With PET-OMat-S (machine-learned potential), we obtain for HgZnS2 (P3m1) a Voigt–Reuss–Hill shear modulus of 22.48 GPa, an isotropic Young's modulus in the Voigt–Reuss–Hill (VRH) scheme of 59.61 GPa, a C11 of 82.75 GPa, a C12 of 41.91 GPa, a C13 of 38.94 GPa and a C33 of 111.6 GPa.

With PBEsol, we obtain for AgCuCl2 (R3m) (external pressure of 1.5 GPa) (remark: without LO-TO splitting) a highest-frequency Γ mode without LO–TO splitting of 283 cm⁻¹.

Calculations on Y6ScGaN8 (C2/m) (-1.5% uniaxial strain along [010]) with PBEsol yield a calculated lowest direct bandgap of 0.511 eV.

Calculations on Ru4CoNiAl6 (Cmmm) with LDA yield a largest single-site spin moment (m_max) of 0.165 μ_B.

Calculations on 4H hexagonal Ag with PBEsol yield an atomic volume of 16.7 Å³/atom. Experimentally, it has a volume of 18.04 Å³/atom (diffraction).

Calculations on V6W6Fe (R-3m) with PBE yield a total magnetic moment per atom of 0.00 μB/atom.

Calculations on BaSrTi2O6 (P4/mmm) with PBE yield a calculated lowest direct bandgap of 2.067 eV. Experimentally, BaSrTi2O6 (alloy, Pm-3m) has a smallest direct gap of 3.96 eV (film, optical transmittance).

Calculations on ReVS4 (P-3m1) with optB86b-vdW yield an average DOS within approximately ±0.4 eV of the Fermi level of 0.718 states/eV per atom, a spin polarisation near the Fermi level of -3.98 % and a largest single-site spin moment (m_max) of 0.459 μ_B.

Calculations on WMoSe4 (P-6m2) (-0.8% isotropic strain within the (0001) plane) with PET-OMat-S+D3(BJ) (machine-learned potential) yield an atomic volume of 19.7 Å³/atom.

Calculations on a free-standing 2D crystal of Bi2InSbTe6 with r2SCAN yield an electron band mass of 0.33 mₑ.

Calculations on Cr4ZnGeC2 (P-6m2) with SevenNet-l3i5 (machine-learned potential) yield a formation energy of -0.18 eV atom⁻¹.

With PBEsol, we obtain for Sc4InAl2GaN8 (P2/m) (+2% axial strain in the [010] direction) a unit cell dimension a of 5.353 Å, a unit cell dimension b of 3.147 Å, a unit-cell edge length c of 10.24 Å, a mass per unit volume of 5.184 g/cc, an average nearest-neighbour interatomic distance of 2.140 Å and a shortest bond length from N to its first coordination sphere of 2.083 Å.

Calculations on BaAu2Se2 (I4/mmm) with PBE (remark: doubtful) yield an average DOS within approximately ±0.2 eV of the Fermi level of 0.045 states/eV per atom.

Calculations on Mg2SnSiN4 (I-4) with PBE+D2 yield a calculated band gap of 2.19 eV.

Calculations on Al2SeS (R3m) (on the lattice of Ga2SeS) with PBE+D3(BJ) yield a directionally averaged hole effective mass (harmonic mean) of 0.453 mₑ.

Calculations on AgRu (Pmmn) with r2SCAN+rVV10 yield an atomic volume of 15.2 Å³/atom.

Calculations on rocksalt BN with GW (G0W0 from LDA) yield a calculated lowest direct bandgap of 6.798 eV. When BN (hexagonal layered, P63/mmc) is measured, the smallest direct gap is 6.36 eV (film, 300 K, photocurrent excitation spectroscopy).

With PBEsol, we obtain for Mn3Al (I4/mmm) a total magnetic moment per atom of 0.34 μB/atom.

With r2SCAN, we obtain for Sc3BN4 (Cmc21) an electron band mass of 0.71 mₑ.

Calculations on 1T-HfSe2 (P-3m1) (-0.5% biaxial strain in the (0001) plane) with GW (G0W0 from PBE) yield a calculated band gap of 0.82 eV. Measurements on unstrained HfSe2 (P-3m1) find a band gap of 1.1 eV.

With PBEsol, we obtain for TiMn2 (P63/mmc) (+1% biaxial strain in the (0001) plane) an average DOS within approximately ±0.4 eV of the Fermi level of 1.315 states/eV per atom, an E_strain of 2.801 meV per atom and an average in-plane stress (tensile positive) of 3.610 GPa.

With PBEsol, we obtain for MgZn2O3 (I-4m2) (+0.5% isotropic strain within the (100) plane) a static dielectric constant of 8.4.

With PBEsol, we obtain for Zr2Ti3 (R-3m) an average DOS within approximately ±0.2 eV of the Fermi level of 1.864 states/eV per atom.

Calculations on MgCd2ZnS4 (P3m1) (-0.8% axial strain in the [11-20] direction) with PBEsol yield an average lateral strain of 0.275 %.

With PBE+D3(BJ), we obtain for Zr2Br5Cl3 (P1) an atomic volume of 30.8 Å³/atom.

Calculations on ZrSiC2 (P63mc) (-1.2% biaxial strain in the (0001) plane) with PBEsol yield an atomic volume of 12.9 Å³/atom.

With HSE06, we obtain for a free-standing 2D crystal of PbO (uniaxial strain of +3% in the sheet plane, transverse to the shortest primitive vector) an electron affinity of 1.77 eV.

Calculations on CoSn (Pm-3m) with LDA yield an elastic Debye temperature θD of 221.1 K.

Calculations on Al (Fm-3m) with MS2 yield an average DOS within approximately ±0.2 eV of the Fermi level of 0.379 states/eV per atom and a mean Fermi velocity ⟨vF⟩ of 15.10 10⁵ m/s.

Calculations on AlGaO3 (R-3) (+3% biaxial (0001) strain at constant perpendicular cell length) with PBEsol yield an average nearest-neighbour interatomic distance of 1.929 Å, a shortest bond length from Al to its first coordination sphere of 1.922 Å and a longest Al–X distance (X = first-shell neighbor) of 1.995 Å.

With r2SCAN, we obtain for Pb2ScTaO6 (Amm2) an atomic volume of 13.8 Å³/atom.

Calculations on L10 NiFe (P4/mmm) (+1% biaxial strain in the (001) plane, other dimensions held) with r2SCAN yield a total magnetic moment per atom of 1.78 μB/atom. When unstrained Fe0.5Ni0.5 (alloy, Fm-3m) is measured, the saturation moment per atom is 1.65 μB (magnetisation).